- MgHfN2 (P3m1): LDA V/N 12.0 Å3/atom
- GaBAs2 (Aem2): r²SCAN+rVV10 V/N 22.2 Å3/atom
- Co5Ni2Si2Ge2 (P3m1), [11-20] axis strained uniaxially by +1%: MACE-MPA-0 (machine-learned potential) V/N 11.9 Å3/atom
- NiLiAs (F-43m): PET-OMat-S (machine-learned potential) V/N 14.3 Å3/atom
- Fe3Co3PdNi5 (Pmm2): EAM (force field) V/N 11.5 Å3/atom
- Sr2Sb2O2Se3 (C2/m): HSE06 V/N 24.0 Å3/atom; vs expt.: Sr2Sb2O2Se3 (P21/c): volume 24.05 Å³/atom (295 K, diffraction)
- wollastonite-type calcium metagermanate: rigid-ion Morse (force field) V/N 14.4 Å3/atom; vs expt.: volume 14.31 Å³/atom (diffraction)
- Ti8V (I4/mmm): PBEsol V/N 16.1 Å3/atom
- HfTaWN3 (P3m1): MS2 V/N 10.6 Å3/atom
- CoAlSn (Pnma): r²SCAN V/N 16.4 Å3/atom
- NaTbSe2 (R-3m), (11-20)-plane biaxial strain: -3%: MACE-MPA-0 (machine-learned potential) V/N 25.3 Å3/atom
- HfPdCu (I4mm), (110)-plane biaxial strain: -1.5%: r²SCAN+D3(BJ)-ATM V/N 15.4 Å3/atom